Calculated properties

When rutile TiO<sub>2</sub> in P4<sub>2</sub>/mnm (+1% (001) biaxial strain, out-of-plane dimension fixed) is calculated with PBEsol, the E(ε) − E(0) is 2.590 meV atom⁻¹ and the average in-plane normal stress (+ tensile, − compressive) is 4.431 GPa.

We ran EAM (force field) on AuCu3-type MgPd<sub>3</sub> and found that its longitudinal wave velocity of the polycrystalline aggregate is 4.359 km s⁻¹, its transverse acoustic velocity v<sub>T</sub> in polycrystalline form is 1.825 km s⁻¹ and its θ<sub>D</sub>^el is 243.9 K.

When Ag<sub>2</sub>Cu<sub>3</sub>InSn<sub>2</sub> in Pm (P = 4.5 GPa) is calculated with r2SCAN, the density of states within about 0.2 eV of the Fermi energy is 0.317 states/eV per atom.

We ran PET-OMAD-S (machine-learned potential) on SnGeSiN<sub>4</sub> in Pm and found that its G<sub>H</sub> is 61.04 GPa and its Young's modulus (Voigt–Reuss–Hill average) is 162.6 GPa.

When an ultrathin sheet of VS<sub>2</sub> (in-plane uniaxial ε = +3%, ⊥ shortest lattice translation) is calculated with revPBE, the work function φ is 5.52 eV.

When K<sub>2</sub>SrNiN<sub>6</sub>O<sub>12</sub> in Fm-3 (P = 1.5 GPa) is calculated with MACE-MPA-0 (machine-learned potential), the atomic volume is 13.4 Å^3/atom. As measured, K2SrNiN6O12 (Fm-3) at ambient pressure has a volume of 13.18 Å³/atom (diffraction).

When TaNb<sub>2</sub>VO<sub>10</sub> in Pm is calculated with PBEsol, the atomic volume is 13.4 Å^3/atom.

We ran AM05 on InBNP in P3m1 and found that its atomic volume is 13.6 Å^3/atom.

We ran vdW-DF-cx on PHF<sub>2</sub> in P2<sub>1</sub>2<sub>1</sub>2<sub>1</sub> ((001)-plane biaxial strain: -1.5%) and found that its E(ε) − E(0) is 0.743 meV atom⁻¹ and its average in-plane normal stress (+ tensile, − compressive) is -0.673 GPa.

We ran PBE on HfVSi<sub>4</sub> in Amm2 (under +6.75% shear between [100] and [010]) and found that its density of states within about 0.2 eV of the Fermi energy is 0.559 states/eV per atom, its E(ε) − E(0) is 21.27 meV atom⁻¹ and its shear stress σ<sub>s</sub> is 7.022 GPa.

We ran LDA on YGe<sub>2</sub>SbTe<sub>5</sub> in P3m1 (P = 2 GPa) and found that its electron band mass is 0.33 m0.

When MgGeN<sub>2</sub> in P3m1 (P = 2 GPa) is calculated with PBEsol (remark: doubtful), the shortest center-to-vertex distance in the N coordination polyhedron is 1.754 Å.

When Sn<sub>3</sub>S<sub>5</sub>Se in P3m1 (ε_[11-20] = +2%, uniaxial) is calculated with PBE+D3, the electron band mass is 0.38 m0.

We ran r2SCAN+D3(BJ) on α-BeCl2 in Ibam (-1% biaxial strain in the (100) plane) (remark: without LO-TO splitting) and found that its highest-frequency Γ mode without LO–TO splitting is 703 cm⁻¹.

We ran LDA on CsRbClI in P4mm ((001)-plane biaxial strain: -2.4%) (remark: doubtful) and found that its hole effective mass m<sub>h</sub>* harmonically averaged over directions is 1.103 m0.

When MnFeNi<sub>2</sub> in P4/mmm is calculated with MACE-MPA-0 (machine-learned potential), the bulk elastic modulus is 165 GPa.